Simulation summary

With DFT-PBEsol, we obtain for Si3TeO8 (C2) a cell volume per atom of 14 Å^3/atom.

With DFT (LDA), we obtain for MgTiCl6 (P3) (remark: doubtful: it includes the strain energy of another functional's geometry) a configurational energy (R-3 ordering taken as zero) of 37.20 meV/atom.

With evGW@r2SCAN, we obtain for Ti5Pt3Ni2Ge5 (C2) (at a pressure of 10 GPa) a calculated bandgap energy of 1.0 eV.

With DFT-PBEsol, we obtain for La3Ni2N3P2 (I4/mmm) a C33 of 337.7 GPa, a C44 of 82.37 GPa, a Hill-averaged Poisson ratio of 0.273, a polycrystalline longitudinal sound velocity of 6.191 km/s, a S-wave velocity of the polycrystalline material of 3.462 km/s and a Debye temperature from elastic constants of 464.2 K.

Calculations on Cu3Sn (P63/mmc) (-1.2% biaxial strain in the (11-20) plane) with DFT-PBEsol yield an optical reflectivity at a wavelength of 589 nm of 63.55 %, an optical constant n at 589 nm of 2.814, an optical extinction coefficient at a wavelength of 589 nm of 4.041, an optical constant n at 193 nm of 1.180 and an optical extinction coefficient at a wavelength of 193 nm of 2.165.

With PET-OMat-S (machine-learned potential), we obtain for NbPt4SSe9 (P3m1) (remark: doubtful: it includes the strain energy of another functional's geometry) a formation energy of -0.5 eV/atom.

Calculations on Zr6GeBi2 (P-62m) (P-62m site ordering, fraction of unlike pairs = 42%) with hybrid DFT (HSE06) yield a calculated bandgap energy of 0.0 eV.

Calculations on Cr4AgHgSe8 (F-43m) (noncollinear tetrahedral spin configuration) with DFT (r2SCAN) yield a largest atomic spin magnetic moment of 2.844 μ_B and a ΔE relative to the FM-initialised state of 75.63 meV per Cr atom.

With DFT (r2SCAN), we obtain for Li2ThN2 (P-3m1) a formation energy of -1.2 eV/atom.

Calculations on Li2GeSe3 (Cm) with DFT-PBEsol yield a cell volume per atom of 23 Å^3/atom.

With DFT (LDA), we obtain for Nb4Ga3 (P6/mmm) an electronic DOS in a window of about ±0.2 eV centered on the Fermi energy of 0.846 states/eV per atom.

Calculations on NbCoSe2 (P-4m2) with r2SCAN+rVV10 yield a cell volume per atom of 21 Å^3/atom.

With r2SCAN-L, we obtain for Ta2CoIrGe2 (Pmc21) (remark: doubtful: the average over energy may be far from the value at the Fermi level itself, and can even change the other way) an electronic DOS in a window of about ±0.4 eV centered on the Fermi energy of 0.432 states/eV per atom.

With hybrid DFT (HSE06), we obtain for lead monoselenide (Pm-3m) a cell volume per atom of 26 Å^3/atom. Measurements on PbSe (Fm-3m) find a volume of 28.67 Å³/atom (298 K, diffraction).

Calculations on NbNi2 (Immm) (+3.6% shear strain between [001] and [100]) with DFT (r2SCAN) yield an electronic DOS in a window of about ±0.2 eV centered on the Fermi energy of 0.701 states/eV per atom, an average Fermi velocity of 3.968 10⁵ m/s, an elastic strain energy of 2.575 meV/atom and a shear stress of 1.720 GPa.

With DFT (r2SCAN), we obtain for U2Fe3Al (P63/mmc) (remark: doubtful) a formation energy of -0.1 eV/atom.

Calculations on La4WSe2S (Fmmm) with vdW-DF2 yield an electronic DOS in a window of about ±0.4 eV centered on the Fermi energy of 0.832 states/eV per atom.

With DFT (r2SCAN), we obtain for Ta3B2 (P4/mbm) (uniaxial [100] strain of +1.5%, laterally clamped) an electronic DOS in a window of about ±0.2 eV centered on the Fermi energy of 0.245 states/eV per atom, an elastic strain energy of 4.686 meV/atom and a longitudinal stress in uniaxial tension (+) or compression (−) of 7.948 GPa.

Calculations on Co5CuIn6 (Cmmm) with hybrid DFT (HSE06) yield a calculated bandgap energy of 0.0 eV.

With HISS, we obtain for CsFeI3 (P63/mmc) (AFM, alternating (0001) planes) (remark: doubtful: it includes the strain energy of another functional's geometry) a total energy with respect to the ferromagnetically initialised solution of -13.24 meV per Fe atom.

Calculations on CsSn2Br5 (I4/mcm) (under uniaxial strain of +1.5% in the [110] direction) with hybrid DFT (HSE06) yield a calculated Eg^dir of 3.343 eV. When unstrained CsSn2Br5 (I4/mcm) is measured, the band gap is 3.3 eV (powder, diffuse reflectance).

Calculations on K2Ag2TiS4 (P1) with DFT-PBEsol yield a cell volume per atom of 24 Å^3/atom.

With hybrid DFT (HSE06), we obtain for RhSbS (Pmn21) (+1.5% uniaxial strain along [100], other dimensions held) a calculated Eg^dir of 1.596 eV.

Calculations on Fe2Al3Ga (C2) with DFT (r2SCAN) yield a formation energy of -0.1 eV/atom.